PBEsol run on Mn8Ga3Ge (No. 38) finished: calculated band gap = 0.0 eV
r2SCAN run on Tl2CdGeS4(100) surface (No. 121), 3.8 Å thick film finished: surface energy = 0.3 J/m2
LDA run on Hg4TeSO8 (No. 3) (remark: doubtful: it includes the strain energy of another functional's geometry) finished: formation energy = -1.0 eV/atom
PBEsol run on IrCo4Ni3(11-20) surface (No. 156), 3.8 Å thick film finished: density of states within about 0.2 eV of the Fermi level = 1.508 states/eV per atom, spin polarisation near the Fermi level = -58.19 %, largest spin moment on one atom = 1.973 μB
HSE06 run on NbPd7 (I4/mmm), (100) surface, 9.8 Å film finished: work function = 4.7 eV
HSEsol run on Ta3W3Mo (R3m) finished: density of states within about 0.4 eV of the Fermi level = 0.503 states/eV per atom
PBEsol run on Ba3Hf2MnO9 (P-3m1), neutral Li interstitial, 30-atom cell finished: net spin moment of the cell = 5 μB, largest spin moment on one atom = 2.128 μB
PBEsol run on VRhAs, (100)-oriented film, thickness ≈ 12 Å (remark: doubtful) finished: lattice constant a = 3.856 Å, lattice constant b = 7.211 Å, mean distance to the nearest neighbour = 2.383 Å, height between the outermost atoms = 10.24 Å
HSE06 run on Cd2OS (No. 122), phosphorus replacing sulfur (PS), 25% P-doped (remark: doubtful: the run may have ended in a false, metastable or unconverged electronic or spin state) finished: calculated gap between filled and empty levels = 0.000 eV
HSEsol run on Mg2PtPd3 (Cmmm), (010) surface, 12.1 Å film finished: calculated band gap = 0.0 eV
HSE06 run on K2CaMgAs2 (No. 115), selenium replacing arsenic (SeAs), substituted fraction x = 1/8 finished: calculated widest gap near the Fermi level = 1.589 eV, calculated gap between filled and empty levels = 0.000 eV
r2SCAN+D3(BJ)-ATM run on Ti4AlSiN2 (No. 187), neutral aluminum vacancy defect (VAl), 32-atom simulation cell, with respect to the elemental phases finished: formation energy = 3.5 eV
PBEsol run on Au2GaSn2(010) surface (No. 36), 6.5 Å thick film finished: surface energy = 0.6 J/m2
PBEsol run on BaCo2Si2, (101)-oriented film, approximately 11 Å thick, indexed in the unit cell of the ordered structure finished: lattice constant a = 3.877 Å, lattice constant b = 12.55 Å, mean distance to the nearest neighbour = 2.360 Å, height between the outermost atoms = 10.08 Å
PBEsol run on alpha-MnMoO4, cobalt replacing manganese (CoMn) (site 2 of 2), substituted fraction x = 1/4 (remark: not the ground state; doubtful: the cell isn't fully relaxed) finished: net spin moment of the cell = 17.59 μB, largest spin moment on one atom = 3.998 μB
r2SCAN run on BeAl13P4As10 (C2) finished: lattice constant a = 5.585 Å, lattice constant b = 39.13 Å, lattice constant c = 5.585 Å
r2SCAN run on Ba3NiO4 (No. 167), titanium replacing nickel (TiNi), substituted fraction x = 1/4 (remark: doubtful: the run may have ended in a false, metastable or unconverged electronic or spin state) finished: largest spin moment on one atom = 1.313 μB
BLYP run on SrAgZnSi2 (No. 119), indium replacing zinc (InZn), substituted fraction x = 1/5 finished: density of states within about 0.4 eV of the Fermi level = 0.228 states/eV per atom
LDA run on Sc6GaN7 (I4/mmm) finished: calculated gap between filled and empty levels = 0.000 eV
rVV10 run on ordered HfS1.5Te0.5 (No. 12), 2D sheet, 2 ML finished: work function = 5.1 eV
PBEsol run on MnNi2Zn(110) surface (No. 225), 4.0 Å thick film finished: work function = 4.5 eV
MACE-MPA-0 (machine-learned potential) run on Sc4Pd2AuIn (No. 166) finished: shear modulus (Hill average) = 30.07 GPa, Young's modulus (Hill average) = 80.07 GPa, elastic constant C11 = 131.3 GPa, elastic constant C12 = 62.92 GPa, elastic constant C13 = 50.77 GPa, elastic constant C33 = 122.1 GPa
PBEsol run on WCo5(10-10) surface (No. 189), 11.3 Å thick film finished: magnetic moment = 0.7 μB/atom
r2SCAN run on TaWMo2(010) surface (No. 71), 6.7 Å thick film finished: density of states within about 0.2 eV of the Fermi level = 0.994 states/eV per atom
r2SCAN run on Mg9AgIn2 (No. 123), neutral silver antisite on the indium site (AgIn), 48-site supercell finished: mean outward shift of the defect site's first shell of neighbours = -0.054 Å, largest shift of a host atom = 0.064 Å
MACE-MPA-0 (machine-learned potential) run on Sc3Zn4Sn2 (No. 189) finished: bulk modulus = 75 GPa
PBEsol run on orthorhombic SrZrO3 (No. 62), phosphorus replacing oxygen (PO) (site 2 of 2), 8.33% P-doped (remark: doubtful: the moment doesn't fit the electron count, so bands are partly filled on this k-mesh) finished: net spin moment of the cell = 0.875 μB, largest spin moment on one atom = 0.413 μB
HSE06 run on ordered W0.2Mo0.8N (No. 187), neutral nitrogen vacancy defect (VN) (site 2 of 3), 40-site supercell finished: density of states within about 0.4 eV of the Fermi level = 0.410 states/eV per atom
r2SCAN+D3(BJ) run on ordered Cd0.25Zn0.75O (No. 6), neutral zinc vacancy defect (VZn) (site 1 of 6), 32-site supercell finished: calculated widest gap near the Fermi level = 0.638 eV, calculated gap between filled and empty levels = 0.000 eV [measured: Cd0.25Zn0.75O (alloy, P63mc): band gap = 2.46 eV (film, near-band-edge luminescence)]
HSE06 run on ZrPd2Cu(100) surface (No. 139), 5.9 Å thick film (remark: doubtful: it includes the strain energy of another functional's geometry) finished: surface energy = 2.0 J/m2
HSE06 run on Mn2SnF6 (No. 162), neutral manganese vacancy defect (VMn), 27-site supercell finished: mean outward shift of the defect site's first shell of neighbours = 0.304 Å, largest shift of a host atom = 0.469 Å
PBEsol run on ScFeSi, (100)-oriented film, ca. 10 Å thick, in the ordered crystal's own setting, outermost Fe sites occupied by Co finished: mean distance to the nearest neighbour = 2.401 Å, height between the outermost atoms = 7.726 Å, distance from a replaced site to the nearest atom of the rest of the film = 2.274 Å